Calculated properties

MgB2S4 (space group I4/m, tetragonal); MACE-MPA-0 (machine-learned potential); shear modulus (VRH average) 29.89 GPa; Young's modulus (Voigt–Reuss–Hill average) 71.83 GPa; c11 66.86 GPa; c12 32.66 GPa; c13 7.37 GPa; c33 139.0 GPa
In7P2As2Sb3 (space group Cm, monoclinic); r2SCAN; computed gap between the highest occupied and lowest unoccupied levels 0.000 eV
BaCu2O2 (space group I4_1/amd, tetragonal), Zr on the Cu site, substituted fraction x = 1/12; MS0 (remark: doubtful: the moment doesn't fit the electron count, so bands are partly filled on this k-mesh); net spin magnetization integrated over the cell 0.556 μ_B; maximum spin magnetic moment on a single atom 0.315 μ_B
MgPt4NiPd3 (space group Fmm2, orthorhombic); HSE06; average DOS within approximately ±0.4 eV of the Fermi level 0.479 states/eV per atom; spin polarisation of the electronic states near the Fermi level -7.76 %; maximum spin magnetic moment on a single atom 1.413 μ_B
Sc4Ni2GaGe4 (space group C2/m, monoclinic); SevenNet-0 (machine-learned potential); bulk modulus 108 GPa
SrLaCuTe3 (space group P21/m); PET-OMat-S (machine-learned potential); V/N 34 A^3/atom
MgZn6Ga2 (space group Immm); BEEF-vdW; computed band gap 0.0 eV
Fe2Ni7 (space group P-31m, trigonal), Co on the Ni site (next to 6 Fe and 6 Ni), substituted fraction x = 1/21; PBEsol; average DOS within approximately ±0.4 eV of the Fermi level 1.126 states/eV per atom; spin polarisation of the electronic states near the Fermi level -51.68 %; net spin magnetization integrated over the cell 29.86 μ_B; maximum spin magnetic moment on a single atom 2.604 μ_B
CuAl11 (100) (space group C2/m, monoclinic), 7.2 Å thick film; PBEsol; average DOS within approximately ±0.2 eV of the Fermi level 0.436 states/eV per atom
UOF4 (space group R3m); LDA+U; computed largest spacing between adjacent energy levels near the Fermi level 3.644 eV; computed gap between the highest occupied and lowest unoccupied levels 3.644 eV
Sc3Ru2Al (space group P4/mmm, tetragonal); PBEsol; average DOS within approximately ±0.2 eV of the Fermi level 0.503 states/eV per atom; shear modulus (VRH average) 60.31 GPa; Young's modulus (Voigt–Reuss–Hill average) 154.9 GPa; c11 222.4 GPa; c12 75.23 GPa; c13 84.51 GPa
VCr8 (space group I4/mmm, tetragonal); TM; average DOS within approximately ±0.2 eV of the Fermi level 0.575 states/eV per atom
HfTi2SiC4 (space group P3m1), In substituting for Ti (site 1 of 2), 1 in 8; HISS; computed gap between the highest occupied and lowest unoccupied levels 1.012 eV; net spin magnetization integrated over the cell 1 μ_B; maximum spin magnetic moment on a single atom 0.455 μ_B
TiRh, (001) surface slab, thickness of about 8 Å, with substitution of the outermost Rh by Ir; HSE06; computed band gap 0.0 eV
ScPdCu (100) (space group Cmcm, orthorhombic), 8.5 Å thick film; HSE06 (remark: doubtful: it includes the strain energy of another functional's geometry); γ_surf 1.4 J m-2
Y2ZrRh3 (space group P-3m1, trigonal), Sr on the Y site, substituted fraction x = 1/12; rVV10; average DOS within approximately ±0.4 eV of the Fermi level 0.616 states/eV per atom
Ba2HfTaO6 (space group Fm-3m, cubic); r2SCAN (remark: doubtful); average DOS within approximately ±0.4 eV of the Fermi level 0.192 states/eV per atom
KTlCu2Cl4 (010) (space group I222, orthorhombic), 7.4 Å thick film; PBEsol (remark: doubtful: the cells may differ in a second way, such as a distortion that only some of them made, so their differences needn't come from the stated change); conduction band minimum below the vacuum level 3.4 eV
WMoIrRh (space group Pmmm, orthorhombic), neutral W monovacancy, supercell size: 32 atoms, reference: pure elements; r2SCAN; ΔE_f 3.0 eV
Na3Ba3AsSb2 (space group P-62m, hexagonal); optB86b-vdW (remark: doubtful: it includes the strain energy of another functional's geometry); E_f -0.9 eV/atom
Ti2NbMo3N6 (space group R3, rhombohedral), As on the N site (site 1 of 2), substituted fraction x = 1/24; r²SCAN+SOC (remark: doubtful: it includes the strain energy of another functional's geometry); substitution energy E_sub 4.5 eV
CaBi2F8, (100) film, about 8 Å thick (on the ordered crystal's own axes), with H for the outermost F; LDA; computed band gap 2.8 eV
HfZr3STe7 (space group P3m1), Lu substituting for Hf, 1 in 4; rVV10; substitution energy E_sub -0.7 eV
Sr2Sb2Te (100) (space group I4/mmm, tetragonal), 4.3 Å thick film; r2SCAN; ionization energy 3.9 eV
TiTaMo4 (100) (space group Cmmm, orthorhombic), 4.4 Å thick film; r²SCAN+SOC (remark: doubtful: it includes the strain energy of another functional's geometry); γ_surf 2.9 J m-2
chalcopyrite CuGaS2, Zn on the Ga site, substituted fraction x = 1/8; r2SCAN (remark: doubtful); computed largest spacing between adjacent energy levels near the Fermi level 1.367 eV [expt.: undoped CuGaS2 (chalcopyrite, I-42d): band gap = 2.4 eV (300 K)]
ordered Hf0.6Ti0.4Se1.6Te0.4, free-standing 2D crystal; HSE06; computed gap between the highest occupied and lowest unoccupied levels 0.149 eV
BeAgVO4 (space group I-4, tetragonal), neutral Be self-interstitial, 35-atom supercell; r2SCAN (remark: doubtful: a label or description may not fit the structure that was computed); maximum atomic displacement in the host lattice 2.915 Å
Cu8Al3 (100) (space group C2/m, monoclinic), 4.0 Å thick film; PBEsol (remark: doubtful); average DOS within approximately ±0.2 eV of the Fermi level 0.425 states/eV per atom
Ca3Mg4Y2 (space group P-3m1), (10-10) surface, 9.5 Å film; PBEsol; average DOS within approximately ±0.2 eV of the Fermi level 1.237 states/eV per atom
HfNi2B2 (space group I4/mmm), (100) surface, 6.8 Å film; r2SCAN; work function φ 4.5 eV
Sb2SSe2 (space group R-3m, rhombohedral), free-standing 2D crystal, 2-layer slab; HSEsol; computed smallest valence-to-conduction band gap at the same k-point 0.685 eV [expt.: Sb2SSe2 (alloy, Pnma): band gap = 1.25 eV (nanostructure, optical absorption)]